DFT results

## orthorhombic Y4AsBiSb2 (No. 65), -1.2% biaxial strain in the (001) plane
hybrid DFT (HSE06) results
remark: without LO-TO splitting
maximum zone-center phonon frequency (no LO-TO splitting): 197 1/cm

## rhombohedral NaSr2TlCl6 (No. 146)
DFT (r2SCAN) results
remark: without LO-TO splitting
maximum zone-center phonon frequency (no LO-TO splitting): 230 1/cm

## monoclinic ordered Ta0.5Nb0.5 (No. 11)
DFT-PBEsol results
remark: without LO-TO splitting
maximum zone-center phonon frequency (no LO-TO splitting): 199 1/cm

## tetragonal MgCoGe (No. 129), +0.75% biaxial strain in the (001) plane
DFT-PBEsol results
remark: without LO-TO splitting
maximum zone-center phonon frequency (no LO-TO splitting): 295 1/cm

## monoclinic ordered Ge0.25Si0.75 (No. 10)
PET-OMAD-S (machine-learned potential) results
remark: without LO-TO splitting
maximum zone-center phonon frequency (no LO-TO splitting): 491 1/cm
experimental value: Ge0.25Si0.75 (diamond-type random alloy, Fd-3m): highest zone-centre phonon 502 cm⁻¹ (film, 300 K, Raman scattering)

## tetragonal Ti2NbZn (No. 139)
vdW-DF2 results
remark: without LO-TO splitting
maximum zone-center phonon frequency (no LO-TO splitting): 251 1/cm

## hexagonal Hf2InN (No. 194), +2% biaxial strain in the (11-20) plane
DFT (r2SCAN) results
remark: without LO-TO splitting
maximum zone-center phonon frequency (no LO-TO splitting): 526 1/cm

## tetragonal Ti5Nb3 (No. 123)
DFT-PBEsol results
remark: without LO-TO splitting
maximum zone-center phonon frequency (no LO-TO splitting): 232 1/cm

## TeSe3O12 (P2), +4.5% shear strain between [001] and [010]
DFT (r2SCAN) results
remark: without LO-TO splitting
maximum zone-center phonon frequency (no LO-TO splitting): 781 1/cm

## rhombohedral HgZn3SeTe3 (No. 160), on the lattice of HgZn3STe3
SevenNet-l3i5 (machine-learned potential) results
remark: without LO-TO splitting
maximum zone-center phonon frequency (no LO-TO splitting): 199 1/cm

## cubic CsO4I (No. 216)
DFT-PBEsol results
remark: without LO-TO splitting
maximum zone-center phonon frequency (no LO-TO splitting): 824 1/cm

## tetragonal Na2InAlSe4 (No. 82)
hybrid DFT (HSE06) results
remark: without LO-TO splitting
maximum zone-center phonon frequency (no LO-TO splitting): 364 1/cm